Simulation summary

Compound & Space group & Case & Theory & Remark & Result & measured \\
\hline
Mn$_{3}$SeTe$_{2}$ & P$\bar{3}$m1 & - & PBEsol & - & volumetric mass density 6.753 g/cm³; mean nearest-neighbor separation 2.693 Å; unit cell dimension a 3.864 Å; c lattice constant 9.489 Å; average distance from the Mn site to its 6 nearest neighbors 2.738 Å & - \\
ordered In$_{0.75}$Ga$_{0.25}$N & P$\bar{4}$3m & - & PBEsol & - & volumetric mass density 6.814 g/cm³; mean nearest-neighbor separation 2.041 Å; unit cell dimension a 4.857 Å; average distance from the N site to its 4 nearest neighbors 2.106 Å & - \\
Al$_{4}$TeSe$_{2}$S & P3m1 & - & PBE+D3(BJ) & - & volumetric mass density 3.507 g/cm³; mean nearest-neighbor separation 2.473 Å; unit cell dimension a 3.772 Å; c lattice constant 16.36 Å; average distance from the Al site to its 4 nearest neighbors 2.499 Å & - \\
AgS$_{4}$Cl & I4$_{1}$/amd & - & PBEsol & doubtful: the cell's symmetry or starting geometry may have kept it from a lower structure & volumetric mass density 3.172 g/cm³; mean nearest-neighbor separation 2.288 Å; unit cell dimension a 5.940 Å; c lattice constant 16.12 Å; average distance from the Cl site to its 8 nearest neighbors 3.197 Å & - \\
Au$_{2}$PbSnO$_{4}$ & P$\bar{3}$m1 & - & LDA & - & volumetric mass density 10.11 g/cm³ & - \\
Sb$_{2}$Pb$_{2}$O$_{7}$ & Fd$\bar{3}$m & [110] axis strained uniaxially by +2% & PBE & - & volumetric mass density 7.912 g/cm³; mean nearest-neighbor separation 2.133 Å; distance from lead to the closest atom in its first coordination shell 2.286 Å; longest Pb bond length in the first coordination shell 2.434 Å; average transverse strain -0.494 % & - \\
half-Heusler LaPtBi & - & - & LDA & - & volumetric mass density 11.41 g/cm³; mean nearest-neighbor separation 2.950 Å; unit cell dimension a 6.812 Å; average distance from the La site to its 4 nearest neighbors 2.950 Å & a = 6.83 Å \\
KBiHf$_{2}$O$_{6}$ & Pmm2 & - & PBEsol & - & volumetric mass density 8.381 g/cm³; mean nearest-neighbor separation 2.136 Å; unit cell dimension a 4.068 Å; b 8.251 Å; c lattice constant 4.138 Å; average distance from the Bi site to its 12 nearest neighbors 2.840 Å & - \\